linzhiite (FeSi2): theory against experiment

Lattice constant a. Calculations give 2.677 Å with GGA-PBEsol, 2.703 Å with GGA-PBE and 2.68 Å with r²SCAN. Measurements give 2.684 Å (tetragonal), 2.69 Å (ζ, tP3), 2.695 Å (α) and 2.692 Å (tetragonal).

Volume. Calculations give 12.36 Å³/atom with LAK, 12.17 Å³/atom with r2SCAN+rVV10, 12.5 Å³/atom with rev-vdW-DF2, 11.69 Å³/atom with GAM, 12.01 Å³/atom with HSE, 12.09 Å³/atom with SCAN, 12.01 Å³/atom with LDA, 12.37 Å³/atom with WC, 12.54 Å³/atom with SevenNet-l3i5 (machine-learned potential), 12.19 Å³/atom with GGA-PBEsol, 12.65 Å³/atom with MACE-MPA-0 (machine-learned potential), 12.52 Å³/atom with GGA-PBE, 11.8 Å³/atom with HISS and 12.23 Å³/atom with r²SCAN. In the lab it is 12.47 Å³/atom (diffraction) and 12.88 Å³/atom (diffraction).

Density. Calculations give 5.07 g/cm³ with OFR2, 5.09 g/cm³ with r2SCAN+rVV10, 5.06 g/cm³ with r²SCAN, 5.075 g/cm³ with GGA-PBEsol and 4.953 g/cm³ with GGA-PBE. In the lab it is 4.74 g/cm³ (tetragonal, 298 K) and 4.99 g/cm³ (ferdisilicite (tetragonal)).

Bulk modulus. Calculations give 173.3 GPa with PET-OMat-S (machine-learned potential), 183 GPa with GGA-PBE and 197 GPa with r²SCAN. Measurements give 182 GPa (α).

Formation energy. Calculations give -0.56 eV/atom with LDA, -0.457 eV/atom with WC, -0.39 eV/atom with MACE-MPA-0 (machine-learned potential), -0.509 eV/atom with GGA-PBEsol, -0.417 eV/atom with SevenNet-l3i5 (machine-learned potential), -0.354 eV/atom with rMS-RPBEl, -0.238 eV/atom with r2SCAN+rVV10, -0.308 eV/atom with SCAN, -0.386 eV/atom with PET-OMat-S (machine-learned potential), -0.299 eV/atom with RPBE, -0.213 eV/atom with r²SCAN, -0.237 eV/atom with RPA@r2SCAN, -0.035 eV/atom with HSE and -0.386 eV/atom with GGA-PBE. Measurements give -77.8 kJ/mol, or -0.269 eV/atom (formation enthalpy, tetragonal).

Lattice constant c. Calculations give 5.106 Å with r²SCAN, 5.139 Å with GGA-PBE and 5.107 Å with GGA-PBEsol. Experiment gives 5.14 Å (α, tetragonal, Fe-deficient, many Fe vacancies) and 5.09 Å (α).